Computed values

1. trigonal Zn$_{2}$MgO$_{3}$ [P3m1]: HSE06@PBE calculated E$_{g}$ 3.06 eV [lab value: Zn2MgO3 (alloy, P63mc): band gap = 3.99 eV (film, optical transmission)]
2. monoclinic C$_{13}$H$_{11}$Br$_{2}$N$_{2}$Sb [Cm], (001) biaxial strain, ε = +1.6%: GW (G₀W₀@r2SCAN) calculated E$_{g}$ 4.27 eV
3. Sc4WMn5 [P4/mmm], no spin: rVV10 calculated E$_{g}$ 0.00 eV
4. orthorhombic Sn$_{3}$S [Pmm2], (001)-plane biaxial strain: +3%, cell clamped out of plane: HSE06 calculated E$_{g}$ 0.00 eV